Calculated properties

compound; symmetry; system; theory; V/N [Å³/atom]; experiment
B2 TiRu; Pm-3m; -; TPSS; 14.4; volume = 14.47 Å³/atom (diffraction)
barium titanium nitride BaTiN2; I-42d; under an applied pressure of 20 GPa; r2SCAN; 14.6; -